Computed values

According to rSCAN, rhombohedral ZrZnH₆ (space group R-3m) (at 20 GPa) (remark: doubtful) has a N(E) within ~0.2 eV of EF of 0.030 states/eV per atom.
According to AM05, Ti4HfCN4 (space group R3m) has a N(E) within ~0.2 eV of EF of 0.359 states/eV per atom.
According to DFT (LDA), rhombohedral iron palladium (FePd) (space group R-3m) (at 1.5 GPa) has a N(E) within ~0.2 eV of EF of 0.848 states/eV per atom, a mean Fermi speed of 3.916 10⁵ m/s, a spin polarisation near the Fermi level of -62.83 % and a largest single-site spin moment (m_max) of 2.800 μ_B. In the lab, FePd (CuAuI type, P4/mmm) at ambient pressure shows an ordered moment of 2.85 μB (for Fe).
At the DFT-PBEsol level, monoclinic SiSn (space group Cm) ((001) plane strained biaxially by +0.75%) shows a N(E) within ~0.2 eV of EF of 0.074 states/eV per atom, an energy relative to the unstrained structure of 1.047 meV per atom and a ⟨σ∥⟩ (tension positive) of 0.844 GPa.
According to DFT-PBEsol, tetragonal LiInO (space group P4/mmm) ((110) plane strained biaxially by +3%) has a N(E) within ~0.2 eV of EF of 0.165 states/eV per atom, a mean Fermi speed of 7.180 10⁵ m/s and a ⟨σ∥⟩ (tension positive) of 4.090 GPa.
At the DFT (LDA) level, orthorhombic CuPt (space group Cmmm) (keeping the NiCu lattice) shows a N(E) within ~0.2 eV of EF of 0.331 states/eV per atom and a mean Fermi speed of 9.087 10⁵ m/s.
According to DFT-PBE, trigonal Ti₂SiGe₃ (space group P3m1) has a N(E) within ~0.2 eV of EF of 0.551 states/eV per atom.
At the rSCAN level, orthorhombic Sn₄SiGe₅ (space group Imm2) (+3% strain applied along the [010] axis) shows a N(E) within ~0.2 eV of EF of 0.073 states/eV per atom.
At the DFT-PBEsol level, tetragonal barium iron molybdenum oxide (Ba₂FeMoO₆) (space group P4/mmm) shows a N(E) within ~0.2 eV of EF of 0.275 states/eV per atom, a spin polarisation near the Fermi level of -32.31 % and a largest single-site spin moment (m_max) of 3.350 μ_B. In the lab, Ba2FeMoO6 (Fm-3m) shows an ordered moment of 4.1 μB (for Fe, give or take 0.1, at 10 K, by neutron diffraction, on a powder).
At the DFT-PBE level, tetragonal Y₂PCl₃ (space group P4/mmm) ((100) plane strained biaxially by -1.5%) (remark: doubtful) shows a N(E) within ~0.2 eV of EF of 0.240 states/eV per atom.
At the revPBE level, MoAl (space group Cmmm) (on the lattice of TaAl) shows a N(E) within ~0.2 eV of EF of 0.886 states/eV per atom and a mean Fermi speed of 5.317 10⁵ m/s.
According to DFT-r2SCAN, Be3In (space group P-6m2) has a N(E) within ~0.2 eV of EF of 0.298 states/eV per atom and a mean Fermi speed of 8.758 10⁵ m/s.